With r2SCAN meta-GGA, we obtain for SnMn₆Nb₂Ti₄ (space group R3̄m, #166) a largest atomic moment of 2.92 μB, a magnetisation of 0.13 T and a size of the spin polarisation at Fermi level of 6 %.

With r2SCAN+rVV10, we obtain for Mo3Te5 (space group P-1) (remark: the magnetic order is undecided) a largest atomic moment of 0.09 μB, a magnetisation of 0.00 T, a size of the spin polarisation at Fermi level of 21 % and a lead of parallel spins over the best other order of 1 meV per magnetic atom.

Calculations on LiNbO3-type ScFeO₃ (space group R3c, #161) with r2SCAN meta-GGA yield a largest atomic moment of 3.76 μB, a magnetisation of 0.00 T and a lead of parallel spins over the best other order of -237 meV per magnetic atom. Experiment gives ScFeO3 (R3c) an ordered moment of 3.71 μB (for Fe, roughly, at 5 K).

With r2SCAN meta-GGA, we obtain for Hg₂AgPu₅ (space group I4/mmm, #139) a largest atomic moment of 5.73 μB, a magnetisation of 1.70 T, a size of the spin polarisation at Fermi level of 64 % and a lead of parallel spins over the best other order of 56 meV per magnetic atom.

Calculations on CrRuTe3 (space group Imm2) with r2SCAN+rVV10 (remark: the magnetic order is undecided) yield a largest atomic moment of 3.53 μB, a magnetisation of 0.36 T, a size of the spin polarisation at Fermi level of 100 % and a lead of parallel spins over the best other order of 0.0 meV per magnetic atom.

Calculations on NiCu₃O₆ (space group R3, #146) with HSE06 hybrid DFT yield a largest atomic moment of 1.52 μB and a magnetisation of 0.13 T.

Calculations on Mn4N3 (space group Pm-3m) with r2SCAN meta-GGA yield a largest atomic moment of 3.33 μB, a magnetisation of 0.02 T, a size of the spin polarisation at Fermi level of 17 % and a lead of parallel spins over the best other order of -124 meV per magnetic atom.

Calculations on BeMnFeO4 (space group Pnma) with r2SCAN+U yield a largest atomic moment of 3.92 μB, a magnetisation of 0.00 T and a lead of parallel spins over the best other order of -121 meV per magnetic atom.

Calculations on CrPtYO₅ (space group Pbam, #55) with r2SCAN+U yield a largest atomic moment of 2.33 μB, a magnetisation of 0.00 T and a lead of parallel spins over the best other order of -7 meV per magnetic atom.

Calculations on Li4IrO4 (space group I4/m) with r2SCAN meta-GGA yield a largest atomic moment of 1.26 μB, a magnetisation of 0.00 T and a lead of parallel spins over the best other order of -9 meV per magnetic atom.

With r2SCAN meta-GGA, we obtain for RuGa₂O₆ (space group P321, #150) a largest atomic moment of 0.96 μB, a magnetisation of 0.02 T, a size of the spin polarisation at Fermi level of 23 % and a lead of parallel spins over the best other order of -24 meV per magnetic atom.

Calculations on PtCo₇ (space group Fm3̄m, #225) with r2SCAN meta-GGA yield a largest atomic moment of 2.04 μB, a magnetisation of 1.74 T, a size of the spin polarisation at Fermi level of 68 % and a lead of parallel spins over the best other order of 126 meV per magnetic atom.